crystal & symmetry & case & functional & remark & V/N [Å³ per atom] & experimental value \\
\hline
trigonal GaAlNAs & No. 156 & -2% (0001) biaxial strain & r2SCAN & - & 16.0 & - \\
NaCl-type tin monosulfide & - & - & MACE-MPA-0 (machine-learned potential) & - & 25.1 & volume = 24.39 Å³/atom (diffraction) \\
monoclinic TiNb$_2$TaC$_4$ & No. 10 & +2.4% (100) biaxial strain & PBE & - & 11.3 & - \\
rhombohedral Sb$_2$Se$_2$Te & No. 166 & - & PBE+D3 & - & 29.5 & Sb2Se2Te (R3m): volume = 28.79 Å³/atom (diffraction) \\
orthorhombic HfSnS$_4$ & No. 65 & - & PBEsol & - & 22.5 & - \\
rhombohedral GeSi$_2$C$_2$ & No. 160 & 1.5 GPa & GFN1-xTB (tight binding) & doubtful: it relaxed to a cell whose proportions differ from the given one's by over 8% & 13.7 & - \\
LaP5 & P21/m & -0.75% biaxial strain in the (001) plane & PBEsol & doubtful: this method may have relaxed the cell to another structure than the given one & 19.5 & - \\
orthorhombic Ta$_5$V$_3$N$_8$ & No. 42 & - & MACE-MPA-0 (machine-learned potential) & - & 10.2 & - \\
tetragonal Pt$_2$CuAl & No. 123 & under uniaxial strain of -1.5% in the [110] direction & LDA & - & 13.3 & - \\
rhombohedral ScAlN$_2$ & No. 166 & - & PBEsol & - & 9.8 & - \\
FePtNi & P3m1 & +2% biaxial strain in the (0001) plane & optB86b-vdW & - & 13.2 & - \\
B2 NiGa & No. 221 & -1% (110) biaxial strain & LDA & - & 11.4 & unstrained NiGa (Pm-3m): volume = 12.09 Å³/atom (diffraction) \\
orthorhombic PbSnSTe & No. 25 & -0.5% (001) biaxial strain & r2SCAN & - & 31.0 & - \\
FeSi-type ruthenium monosilicide & - & - & LDA & - & 12.7 & - \\
hexagonal B$_4$N$_3$As & No. 187 & - & PBE+D3(BJ) & - & 11.4 & - \\
AuZnP3 & C2/m & +1.5% uniaxial strain along [100] & PBEsol & - & 18.1 & - \\
cubic LiRhIn$_2$ & No. 225 & - & LDA & - & 16.3 & - \\
hexagonal NaBaBi & No. 189 & - & PBEsol & - & 36.0 & volume = 36.16 Å³/atom (diffraction) \\
Heusler Ni$_2$ZnGe & - & - & PET-OMat-S (machine-learned potential) & - & 12.3 & - \\
rhombohedral LiMnF$_3$ & No. 148 & - & PET-OMat-S (machine-learned potential) & - & 11.7 & - \\
monoclinic GeSi$_3$C$_3$Sn & No. 8 & -0.5% (100) biaxial strain & r2SCAN & - & 13.7 & - \\
hexagonal ScIrAs & No. 189 & - & PET-MAD-S 1.6 (machine-learned potential) & - & 16.4 & - \\
hexagonal Co$_3$Zn$_2$O$_8$ & No. 186 & +1% (0001) biaxial strain & SevenNet-0+D3(BJ) (machine-learned potential) & - & 10.0 & - \\
SnSi2O6 & C222 & -1.6% biaxial strain in the (001) plane & MACE-MPA-0 (machine-learned potential) & - & 16.3 & - \\
orthorhombic Ta$_3$NbO$_{10}$ & No. 38 & 1.5 GPa & PBEsol & - & 16.9 & - \\
orthorhombic MnGeO$_4$ & No. 65 & - & PET-OMat-S (machine-learned potential) & - & 9.7 & - \\
orthorhombic Ba$_2$ZrTiO$_6$ & No. 25 & under uniaxial strain of +1.6% in the [100] direction & PBEsol & - & 14.0 & - \\
cubic sodium oxide (Na$_2$O) & No. 225 & - & r2SCAN & - & 13.8 & volume = 14.25 Å³/atom (diffraction) \\
tetragonal TiRu$_2$Al & No. 123 & under uniaxial strain of +2% in the [001] direction & SevenNet-0 (machine-learned potential) & - & 14.2 & - \\
stannite Cu$_2$CdSnTe$_4$ & - & - & PBEsol & - & 29.5 & - \\
monoclinic Co$_3$Ni$_2$Si$_{10}$ & No. 12 & -2.4% (001) biaxial strain & PBE & - & 12.6 & - \\
hexagonal Ag2O & P-3m1 & +4.5% biaxial strain in the (0001) plane & LAK & - & 16.1 & unstrained Ag2O (Pn-3m): volume = 17.98 Å³/atom (diffraction) \\